Calculated properties

BaYMn2O5 (P4/mmm, no. 123)
functional: DFT (PBEsol)
remark: not the ground state
electronic density of states near the Fermi level (within about 0.2 eV): 0.287 states/eV per atom
spin polarisation of the electronic states near the Fermi level: 9.18 %
largest on-site spin moment: 3.548 Bohr magnetons
measured: BaYMn2O5 (P4/nmm): ordered moment = 2.91 μB (for Mn, powder neutron diffraction)